compound; symmetry; case; functional; remark; result; expt.
VNbS4 (vanadium niobium sulfide); -; 2D slab, -1% uniaxial strain along a shortest lattice vector; DFT-LDA; doubtful; "strain energy per atom 0.840 meV atom⁻¹; σ2D (uniaxial, tensile positive) -1.024 N/m"; -
ordered Mg0.25Cd0.75Se0.5Te0.5; P3m1; -; DFT (PBE); -; "cell parameter a 4.507 Å; lattice constant c 14.68 Å; D_calc 4.981 g/cm^3; mean NN distance 2.737 Å"; -
Ta4NbN5; Amm2; -2% biaxial strain in the (001) plane; CHGNet 0.3.0 (machine-learned potential); -; "strain energy per atom 11.84 meV atom⁻¹; average in-plane stress (tensile positive) -9.523 GPa"; -
Ru2AsSi; Fm-3m; -; DFT-LDA; doubtful; "DOS within ~0.2 eV of EF 0.588 states/eV per atom; average band velocity magnitude at EF 4.844 10⁵ m/s"; -
HfTi3; Imm2; -2.4% uniaxial strain along [100]; PET-MAD-S 1.6 (machine-learned potential); -; cell volume per atom 18.7 Å^3/atom; -
NdS; Fm-3m; -2% biaxial strain in the (001) plane; PET-OMat-S (machine-learned potential); -; cell volume per atom 23.0 Å^3/atom; unstrained NdS (Fm-3m): volume = 23.33 Å³/atom (diffraction)
rutile titanium(IV) oxide; P42/mnm; -; DFT (PBEsol); without LO-TO splitting; highest Γ-point phonon frequency 796 1/cm; highest zone-centre phonon = 826 cm⁻¹ (rutile, Raman)
SnZnO2 (tin zinc oxide); P4mm; -; DFT-LDA; without LO-TO splitting; highest Γ-point phonon frequency 548 1/cm; -
Pb3Zr2TiO9 (lead zirconium titanium oxide); Amm2; at 6 GPa; DFT (PBE); doubtful; average electron effective mass 1.71 m0; -
indium trichloride; -; 2D slab; HSE06@PBE; -; calculated E_gap 5.32 eV; -
ordered MoS0.25Se1.75; Cm; +2.4% biaxial strain in the (100) plane; GFN1-xTB (tight binding); -; "hole effective mass (harmonic mean over directions) 1.249 m0; strain energy per atom 10.94 meV atom⁻¹; average in-plane stress (tensile positive) 3.522 GPa"; -
CrFePtPd; Pmm2; +3.38% shear strain between [001] and [010]; vdW-DF-cx; -; net spin moment 0.00 Bohr magnetons per atom; -
SnGeBiSb3Te8; Pm; -; DFT (r2SCAN); -; cell volume per atom 32.4 Å^3/atom; -
SC16 gallium monoarsenide; Pa-3; -; DFT (PBE); -; E − E(NiAs-type) -207.8 meV atom⁻¹; -
Ba4EuAl2Si7; C2/m; -; PBE+U; -; largest local magnetic moment (spin contribution) 6.740 μB; -
cubic double perovskite BiBa2SbO6; -; +1% uniaxial strain along [111]; DFT (PBE); -; "hole effective mass (harmonic mean over directions) 0.702 m0; strain energy per atom 0.543 meV atom⁻¹; axial stress under uniaxial loading (tensile positive) 1.158 GPa"; -